Calculated properties

Task: estimate the DFT-r2SCAN result for orthorhombic TlBa2BiTi4O12 (Amm2).
Answer: volume 13.6 Å^3/atom

Q: What does DFT-r2SCAN give for monoclinic BaMgSc2Al2Si2O12 (C2)?
A: The volume is 12.6 Å^3/atom.

Q: What does DFT-r2SCAN give for tetragonal copper magnesium niobium telluride (Cu4MgNb2Te8) (I-4m2)?
A: The volume is 30.4 Å^3/atom.

Task: estimate the DFT-r2SCAN result for hexagonal technetium osmium carbide (Tc2Os7C) (P-6m2).
Answer: volume 13.2 Å^3/atom

Q: What does DFT-r2SCAN give for orthorhombic Ir2ZnSn2 intermetallic (Pcca) (nonmagnetic calculation)?
A: The volume is 18.0 Å^3/atom.

Q: What does DFT-r2SCAN give for monoclinic magnesium telluride (MgTe9) (C2)?
A: The volume is 34.8 Å^3/atom.

Q: What does r2SCANh give for monoclinic Ba3ScBi3 intermetallic (C2/m)?
A: The volume is 43.8 Å^3/atom.

Task: estimate the DFT-r2SCAN result for cubic tin tungsten oxide (Sn3W2O9) (P213).
Answer: volume 21.3 Å^3/atom

Q: What does r2SCAN+rVV10 give for orthorhombic Cs4Be2SnGeTe8 (F222)?
A: The volume is 39.7 Å^3/atom.

Q: What does r2SCAN+rVV10 give for wurtzite-derived Zn2PN3?
A: The volume is 10.4 Å^3/atom.

Q: What does DFT-r2SCAN give for trigonal HfTaCN (P-3m1)?
A: The volume is 11.7 Å^3/atom.

Task: estimate the DFT-r2SCAN result for half-Heusler LuNiSb.
Answer: volume 20.1 Å^3/atom
In experiments on it, the volume is 20.04 Å³/atom (diffraction).

Task: estimate the r2SCAN+U result for BiFeO3 (Cc).
Answer: volume 13.6 Å^3/atom
As measured, BiFeO3 (R3c) has a volume of 12.40 Å³/atom (10 K, diffraction).

Task: estimate the DFT-r2SCAN result for orthorhombic barium nitride (BaN4) (Pnma).
Answer: volume 18.6 Å^3/atom

Q: What does DFT-r2SCAN give for orthorhombic potassium chromium fluoride (KCrF3) (Pnma)?
A: The volume is 14.5 Å^3/atom.
Experimentally, KCrF3 (I4/mcm) has a volume of 14.69 Å³/atom (diffraction).

Task: estimate the DFT-HSE06 result for trigonal silver zinc platinum oxide (Ag2ZnPtO4) (P-31m).
Answer: volume 13.0 Å^3/atom

Q: What does DFT-r2SCAN give for triclinic K6(XeO6)(O2) (P-1)?
A: The volume is 17.6 Å^3/atom.

Task: estimate the r2SCAN+rVV10 result for TiTa2S6 (P-31m).
Answer: volume 19.4 Å^3/atom

Q: What does DFT-r2SCAN give for Tl2Pb (P-3m1)?
A: The volume is 30.5 Å^3/atom.

Task: estimate the DFT-r2SCAN result for ZnGa2SnP4 (Pmn21).
Answer: volume 21.4 Å^3/atom

Q: What does DFT-r2SCAN give for monoclinic RuO2H (P21) (nonmagnetic calculation)?
A: The volume is 8.2 Å^3/atom.

Task: estimate the DFT-r2SCAN result for monoclinic Na2PrIO6 (P21/c).
Answer: volume 13.4 Å^3/atom

Q: What does DFT-r2SCAN give for orthorhombic Sc8O7N (Pmmm)?
A: The volume is 11.0 Å^3/atom.

Q: What does HSE06+D3 give for Al2SnSb2 (Pnma)?
A: The volume is 29.2 Å^3/atom.